First-principles data

| formula | space group | case | expt. | functional | remark | result |
|---|---|---|---|---|---|---|
| P1 S1 U1 | I4/mmm | - | - | MACE-MPA-0 (machine-learned potential) | without LO-TO splitting | highest zone-center phonon frequency 288 cm-1 |
| tetragonal calcium titanate | I4/mcm | [001] axis strained uniaxially by -1.5% | - | PET-OMat-S (machine-learned potential) | - | energy relative to the unstrained cell 2.492 meV/atom; uniaxial stress, positive in tension -4.635 GPa |
| Ba3GeS4 | P4/mmm | - | - | rSCAN | - | formation energy -1.72 eV/atom |
| Hf1 Ni1 O6 Sr2 | P4/mmm | (110)-plane biaxial strain: -2.25%, cell clamped out of plane | - | GGA-PBEsol | - | largest spin moment on one atom 0.004 μB; energy relative to the unstrained cell 16.98 meV/atom; mean in-plane stress, positive in tension -9.999 GPa |
| Cd3 Sn2 Te5 | R-3m | - | - | r²SCAN | - | formation energy -0.35 eV/atom |
| Cd3Be2S3Te2 | I-4m2 | - | - | GGA-PBEsol | - | mean electron effective mass 0.13 m_e |
| Cu1 Mn1 Zn6 | P4/mmm | (001)-plane biaxial strain: +3%, cell clamped out of plane | - | GGA-PBEsol | - | density of states within about 0.2 eV of the Fermi level 0.341 states/eV per atom; spin polarisation near the Fermi level -25.26 %; largest spin moment on one atom 3.142 μB; mean in-plane stress, positive in tension 6.042 GPa |
| Al4 Co1 Ni2 Ta1 | P4/mmm | - | - | r²SCAN | - | net magnetic moment 0.16 μB/atom |
| Al4 Co2 Mn1 | R-3m | - | - | HISS | - | net magnetic moment 0.51 μB/atom |
| Ba5 N2 S1 Se1 | Cm | same cell size and shape as Sr5N2SeS | - | HSE | - | mean electron effective mass 0.54 m_e |
| Cu2 Gd2 S5 | P42/m | - | - | r²SCAN | without LO-TO splitting | highest zone-center phonon frequency 332 cm-1 |
| Au4 Ca1 Pt2 | I4/mmm | [110] axis strained uniaxially by -1.2% | - | HSE | - | volume 18.6 Å³/atom |
| Cu2 Hg1 O4 Si1 | Pmn21 | [010] axis strained uniaxially by -2.25% | - | MS2 | - | calculated band gap 0.00 eV |
| Bi1 Eu2 Sb2 | Immm | [010] axis strained uniaxially by -1% | - | r²SCAN | - | density of states within about 0.2 eV of the Fermi level 1.316 states/eV per atom; spin polarisation near the Fermi level 76.18 %; largest spin moment on one atom 6.477 μB |
| thoreaulite (Ta2SnO6) | - | - | - | r²SCAN | - | lattice constant a 17.29 Å; lattice constant b 4.877 Å; lattice constant c 5.563 Å; density 8.168 g/cm³; mean distance to the nearest neighbour 1.938 Å; β of the conventional cell 91.36 ° |
| Ag1 Co2 Ni5 | P2 | - | - | GGA-PBEsol | - | net magnetic moment 0.78 μB/atom |
| Na2 P1 Rb1 | R3m | - | - | rSCAN | doubtful: it includes the strain energy of another functional's geometry | formation energy -0.36 eV/atom |
| Mn3 N1 Pt1 | P-4m2 | - | - | HSE12 | - | calculated band gap 0.00 eV |
| Cl6 O1 S1 Ti1 | P-1 | 2 GPa | - | TASK | - | calculated band gap 2.96 eV |
| L10 CoPt | P4/mmm | -0.75% biaxial strain in the (001) plane | unstrained CoPt (P4/mmm): net moment 1.2 μB/atom | OFR2 | - | net magnetic moment 1.11 μB/atom |
| ordered HgSnAs0.5Sb1.5 | Fmm2 | - | - | HSE | - | calculated band gap 0.00 eV |
| Co1 F6 Ga1 | R-3 | [0001] axis strained uniaxially by -1.5% | - | GGA-PBEsol | - | density of states within about 0.2 eV of the Fermi level 0.768 states/eV per atom; spin polarisation near the Fermi level -100 %; largest spin moment on one atom 3.111 μB; energy relative to the unstrained cell 0.734 meV/atom; uniaxial stress, positive in tension -1.280 GPa |
| Ca2 Mo1 N4 Sr1 | Pmn21 | 8 GPa | - | HSE | - | volume 14.2 Å³/atom |
| Sn2PbCdSe4 | Cmmm | - | - | vdW-DF-cx | - | volume 26.6 Å³/atom |